First-principles data

crystal; symmetry; system; method; result; experiment
monoclinic AlNbO4; C2/m; -; r2SCANh, of the electrons alone, at long wavelengths; "birefringence 0.104; optical refractive index 1.936"; -
Ca2ZnGe2O7; P-421m; -; HSE; "calculated smallest direct band-gap energy E_g,dir 4.92 eV; calculated band gap in the presence of spin-orbit coupling 4.91 eV"; -
monoclinic Al₂Ge₂O₇; C2/c; -; Slack's formula on r2SCAN's elastic constants; lattice thermal conductivity estimated with the Slack equation at room temperature 7.2 W m-1 K-1; -
La2Pd3Cu2; Cmcm; -; r²SCAN; ΔE_f -0.58 eV/atom; -
monoclinic Al₃SrLi₉; C2/m; -; Meep, on r2SCAN; "wire-grid extinction ratio (ER) at λ = 365 nm 17.3 dB; WGP transmittance at 365 nm 62 %"; -
Na4SnSe4; P-421c; -; r2SCAN+rVV10; bulk modulus B 25 GPa; -
orthorhombic Cd₃SeS₂; Imm2; -; r²SCAN; calculated smallest direct band-gap energy E_g,dir 1.30 eV; -
K2ZnSnTe4; I-42m; -; r2SCAN+rVV10; average volume per atom 32.6 Å3/atom; -
monoclinic FeMnY₂O₆; P2₁/c; -; r2SCAN+U, with HSE06's ε∞; static ε_r 22.4; -
orthorhombic Ti₃CaO₇; Pnma; -; DD-r2SCANH; calculated VBM–CBM gap 5.51 eV; -
rhombohedral Sn₂Nb₃Ta₃; R32; -; r²SCAN; "shear modulus 24 GPa; Young's modulus (Y) 68 GPa"; -
orthorhombic CuAsTe; Pnma; -; r²SCAN; "width of the spectral range with hyperbolic behavior 0.00 eV; chroma C* 1; L* 69.3; redness (a*) 1; b* value 0.0; smallest principal value of ħω_p 1.72 eV"; -
orthorhombic VCu₃Te₂Se₂; Cmm2; -; r2SCAN+rVV10; r2SCAN-BTE phonon thermal conductivity at room temperature, maximised over all directions 7.20 W m-1 K-1; -
monoclinic Ti₃Na₂O₇; P2₁/m; -; r²SCAN; "shear modulus 46 GPa; Young's modulus (Y) 121 GPa"; -
Al5As3Se3; Pmm2; -; an optimally tuned hybrid (PBE-based, with a spin-orbit correction); calculated difference between the minimum direct gap and the fundamental gap with the optimally tuned hybrid functional 0.00 eV; -
cubic BeHg₃Se₄; P-43m; (100) surface plane; r²SCAN; surface energy per unit area 0.18 J/m²; -
orthorhombic AlZnPSe; Pmn2₁; -; r2SCAN+rVV10; "shear modulus 40 GPa; Young's modulus (Y) 102 GPa"; -
monoclinic Sm₂O₃; C2/m; -; r²SCAN; ΔE_f -3.72 eV/atom; formation enthalpy = -1823 kJ/mol (powder, 298.15 K, assessed combustion and solution calorimetry)
tetragonal Gd₂AsO₅; P4/n; -; r²SCAN; average volume per atom 12.8 Å3/atom; -
monoclinic Bi₂Ca₂O₂Se₃; C2/m; -; rev-vdW-DF2; average volume per atom 22.9 Å3/atom; -
monoclinic AgCsTe₂; C2/m; -; r2SCAN+rVV10; average volume per atom 36.5 Å3/atom; -
cubic Cr₄MnZnS₈; F-43m; -; HSE; calculated smallest direct band-gap energy E_g,dir 1.85 eV; -
Y2FeC2; C2/m; -; r²SCAN; bulk modulus B 100 GPa; -
Sr3Nb4O12; Im-3; (100) surface; r²SCAN; surface energy per unit area 1.14 J/m²; -
monoclinic VAg₃O₄; -; (11-1) surface plane; r²SCAN; surface energy per unit area 0.40 J/m²; -
hexagonal Zr₃InN₂; P6₃/mmc; -; r²SCAN; "r2SCAN electron-phonon resistivity at room temperature in the lowest-resistivity direction 87.97 micro-ohm cm; r2SCAN electrical resistivity anisotropy ratio (max/min) 1.06; r2SCAN electron-phonon resistivity at 77 K in the Ziman approximation 10.11 micro-ohm cm; phonon-limited (1/ρ)(dρ/dT) at room temperature from r2SCAN 0.407 % per K; r2SCAN Drude scattering time τ at room temperature 7.6 fs; intraband plasma energy at the r2SCAN level 2.67 eV"; -
KNd2S3; P63/mmc; (0001) surface; r²SCAN; electron work function 1.54 eV; -
monoclinic Cu₂B₂SeS₃; C2; -; r²SCAN; r2SCAN-BTE phonon thermal conductivity at room temperature, maximised over all directions 9.74 W m-1 K-1; -
LuGe2; Cmcm; (111) surface; r²SCAN; surface energy per unit area 0.88 J/m²; -
tetragonal AuRb₂I₄; P4/mmm; -; HSE; calculated VBM–CBM gap 0.87 eV; -
tetragonal BeZnTe₂; P-4m2; -; MPB, on r2SCAN with the gap of HSE06; shortest wavelength with anomalous dispersion in a waveguide 674 nm; -
hexagonal Fe₃Ta₂Ge; P6₃/mmc; (11-22) surface plane; r²SCAN; surface energy per unit area 2.58 J/m²; -